DFT results

| formula | symmetry | experimental value | functional | calculated least direct gap [eV] | calculated band gap with spin-orbit coupling [eV] |
|---|---|---|---|---|---|
| Na2HfTeO6 | P21/c | - | HSE06 | 4.86 | 4.86 |
| Ba2ScSbO6 | Fm-3m | band gap = 4.2 eV (powder, diffuse reflectance) | HSE06 | 5.40 | 5.35 |